compound & symmetry & theory & computed band gap [eV] & experiment \\
\hline
Rb3TaS4 & Pnma, no. 62 & DD-r2SCANH with spin-orbit coupling & 5.02 & - \\
BaGe2Se5 & Fd-3m, no. 227 & hybrid DFT (HSE06) & 2.36 & - \\
Sn2SeI2 & R-3m, no. 166 & hybrid DFT (HSE06) & 1.07 & - \\
NaBiP2Se6 & P21 & DFT (r2SCAN) & 2.01 & - \\
Ta(TeO3)2Cl & P-1, no. 2 & DD-r2SCANH with spin-orbit coupling & 4.74 & - \\
RbHTe & P-3m1, no. 164 & DFT (r2SCAN) & 2.92 & - \\
CaPt3 & Pm-3m & DFT (PBE) & 0.00 & - \\
rock-salt CdS & Fm-3m & HSE06+D3 & 1.25 & CdS (P63mc): band gap = 2.42 eV \\
ScRhO3 & R3c & r2SCAN+rVV10 & 1.62 & - \\
K3Na3(NO2)Br5 & P1, no. 1 & hybrid DFT (HSE06) & 4.66 & - \\
AgIn3Se5 & C222, no. 21 & hybrid DFT (HSE06) & 1.03 & - \\
Zn3SeS2 & Pmn2_1, no. 31 & hybrid DFT (HSE06) & 2.64 & - \\
CaZnSn & F-43m, no. 216 & hybrid DFT (HSE06) & 0.90 & - \\
YScSe2I2 & P21/m & hybrid DFT (HSE06) & 2.48 & - \\
potassium aurate(III) & Cmcm, no. 63 & DFT (r2SCAN) & 1.89 & - \\
LaSnI5 & Cmcm, no. 63 & DD-r2SCANH with spin-orbit coupling & 1.60 & - \\
KLi5Se3 & Amm2 & r2SCAN+rVV10 & 3.16 & - \\
yttrium oxide bromide & P4/nmm, no. 129 & hybrid DFT (HSE06) & 5.69 & - \\
potassium fluoroboratoberyllate & R32, no. 155 & DFT (r2SCAN) & 6.95 & optical gap = 8.45 eV (UV absorption edge) \\
filled skutterudite EuRu4P12 & - & DFT (r2SCAN) & 0.00 & - \\
Zr5Tl3Sn & P6_3/mcm, no. 193 & DFT (r2SCAN) & 0.00 & - \\
Tc4O11F6 & P-1 & hybrid DFT (HSE06) & 2.28 & - \\
Li2HfS3 & R-3 & hybrid DFT (HSE06) & 2.49 & - \\
ZrGeTe3Se & Pnma, no. 62 & hybrid DFT (HSE06) & 1.06 & - \\
BaSb2S4 & P2_1, no. 4 & hybrid DFT (HSE06) & 1.64 & - \\
Ca2AcHF6 & Imm2, no. 44 & hybrid DFT (HSE06) & 5.68 & - \\
Ba2Mg2SeS3 & C2/m, no. 12 & r2SCAN+rVV10 & 2.55 & - \\
K3GaP2 & Ibam, no. 72 & hybrid DFT (HSE06) & 1.57 & - \\
Rb2CaSnO4 & P2/m, no. 10 & hybrid DFT (HSE06) & 3.57 & - \\
calcium dihydroxide & P2_1/c, no. 14 & hybrid DFT (HSE06) & 6.39 & - \\
Mg2Ir2SbAs & P-4m2 & DFT (r2SCAN) & 0.00 & - \\
BiCuS2 & Pnma, no. 62 & hybrid DFT (HSE06) & 1.32 & band gap = 1.65 eV \\